Computed values

crystal & space group & functional & remark & magnetization M [μ_B/atom] & measured \\
\hline
C$_{2}$OF$_{6}$ & C2, monoclinic & optB86b-vdW & - & 0.00 & - \\
YZrNi2Si2 & Pmn21 & r2SCAN & - & 0.00 & - \\
HfMn$_{3}$N & Pm$\bar{3}$m, cubic & r2SCAN & - & 1.62 & - \\
CoRu$_{2}$S$_{6}$ & P2$_{1}$/c, monoclinic & r2SCAN+rVV10 & - & 0.11 & - \\
BaIn$_{2}$Te$_{2}$Se$_{2}$ & Cccm, orthorhombic & r2SCAN+rVV10 & - & 0.00 & - \\
Co$_{3}$TiS$_{5}$ & P$\bar{3}$m1, trigonal & r2SCAN+rVV10 & - & 0.00 & - \\
MgPNS$_{2}$ & Cmc2$_{1}$, orthorhombic & r2SCAN+rVV10 & - & 0.00 & - \\
GdAlO2 & P-3 & r2SCAN & the magnetic order is undecided & 0.64 & - \\
Rh4CdZn4 & I4mm & r2SCAN & - & 0.00 & - \\
Ba$_{2}$Tc$_{2}$O$_{3}$(PO$_{4}$)$_{2}$ & R$\bar{3}$m, rhombohedral & HSE06 & - & 0.00 & - \\
K4CdSbP & R3m & r2SCAN & - & 0.00 & - \\
CuAl$_{2}$PN$_{4}$ & Pnma, orthorhombic & r2SCAN & - & 0.00 & - \\
ZrCo2Zn & Fm-3m & r2SCAN & - & 0.00 & - \\
CaGa$_{2}$Te$_{4}$ & I422, tetragonal & r2SCAN & - & 0.00 & - \\
Ge$_{2}$S$_{3}$ & Cmcm, orthorhombic & r2SCAN+rVV10 & - & 0.00 & - \\
ScSbF$_{6}$ & Pnma, orthorhombic & r2SCAN+rVV10 & - & 0.00 & - \\
SrLa2CoO6 & Pna21 & r2SCAN+U & the magnetic order is undecided & 0.50 & - \\
CoMnO$_{3}$(OH) & Pc, monoclinic & r2SCAN+rVV10 & - & 0.00 & - \\
Ca$_{4}$HfAs$_{4}$ & P2$_{1}$2$_{1}$2$_{1}$, orthorhombic & r2SCAN+rVV10 & - & 0.00 & - \\
Pd$_{3}$Se$_{2}$ & R32, rhombohedral & r2SCAN & - & 0.00 & - \\
Sr$_{3}$Co$_{2}$O$_{6}$ & Cmce, orthorhombic & r2SCAN+U & - & 0.00 & Sr3Co2O6 (R-3c): saturation moment per atom 0.4091 μB (powder, in a saturating field, SQUID magnetometry) \\
Ca2CuIn & P21/m & r2SCAN & - & 0.00 & - \\
spinel Sn$_{3}$N$_{4}$ & - & r2SCANh & - & 0.00 & - \\
MoF$_{4}$ & Fdd2, orthorhombic & r2SCAN+U+rVV10 & - & 0.00 & - \\
NiFeAl$_{2}$S$_{5}$ & C2, monoclinic & r2SCAN+rVV10 & - & 0.00 & - \\
InBS$_{3}$ & C2/c, monoclinic & r2SCAN+rVV10 & - & 0.00 & - \\
V2NiCuSi2 & Pmn21 & r2SCAN & - & 0.00 & - \\
MgS & I4cm, tetragonal & r2SCAN & - & 0.00 & - \\
Cu$_{2}$Be & Fm$\bar{3}$m, cubic & r2SCAN & - & 0.00 & - \\
LiMnRhO$_{4}$ & P3$_{1}$21, trigonal & r2SCAN+U & the magnetic order is undecided & 0.29 & - \\
L12 TiPt$_{3}$ & Pm$\bar{3}$m, cubic & r2SCAN & - & 0.00 & - \\
Mn$_{7}$Se$_{8}$ & C2/m, monoclinic & r2SCAN & the magnetic order is undecided & 0.23 & - \\